Computed values

Within DFT-PBEsol, ZnMgFeH6 in F-43m is found to have a ΔH_f of -0.19 eV/atom. Within HSE03, an isolated sheet of HfTiS2Se2 (-1.6% equibiaxial in-plane strain) is found to have an electron affinity (EA) of 5.32 eV. Within DFT-PBE, NbBi in I41md (remark: doubtful) is found to have a Voigt–Reuss–Hill shear modulus of 40.16 GPa, an isotropic Young's modulus in the Voigt–Reuss–Hill (VRH) scheme of 107.3 GPa, an elastic stiffness c11 of 151.2 GPa, an elastic stiffness c12 of 123.8 GPa, an elastic stiffness c13 of 76.51 GPa and an elastic stiffness c33 of 137.9 GPa. Sn2SbIn in Fm-3m was studied in PET-OMAD-S (machine-learned potential), where its ΔH_f equals 0.03 eV/atom. Within DFT-PBE, an isolated sheet of cupric chloride (CuCl2) (+0.5% equibiaxial in-plane strain) is found to have a maximum atom-resolved spin moment of 0.490 μ_B. Within DFT-PBE, Pb2TiSnO6 in I4mm (+1.5% biaxial strain in the (001) plane, other dimensions held) is found to have a hole effective mass (harmonic mean over directions) of 0.794 m0, a strain energy per atom of 4.453 meV atom⁻¹ and a mean in-plane stress σ_∥ (positive = tensile) of 3.442 GPa. Within DFT-PBE, Ir5CoAl6 in Cmmm (-2% uniaxial strain along [100]) is found to have a density of electronic states g(E) within roughly 0.4 eV on either side of the Fermi level of 0.259 states/eV per atom, a spin polarization P close to the Fermi level of 23.50 %, a maximum atom-resolved spin moment of 0.614 μ_B, a strain energy per atom of 5.155 meV atom⁻¹ and a uniaxial stress σ (positive in tension) of -5.989 GPa. In experiments on SrZnPF (P4/nmm), the volume is 18.31 Å³/atom (diffraction). Within TPSS, SrZnPF in P4/nmm is found to have an average volume per atom of 18.3 A^3/atom. In3AlN3Sb in Pm was studied in DFT-PBEsol, where its average volume per atom equals 17.2 A^3/atom. Be2LaN2Cl in P-6m2 was studied in PET-MAD-S 1.6+D3(BJ) (machine-learned potential), where its frequency of the lowest Γ-point optical mode (negative values denote imaginary frequencies) equals -84.24 1/cm. Within DFT-PBE, Zr5TaC4 in P3m1 is found to have an average volume per atom of 15.5 A^3/atom. Ga2Al2P3As in Amm2 (shear strain of +1.8% between the [001] and [010] directions) was studied in GW (G₀W₀@PBE), where its calculated lowest direct bandgap equals 2.071 eV.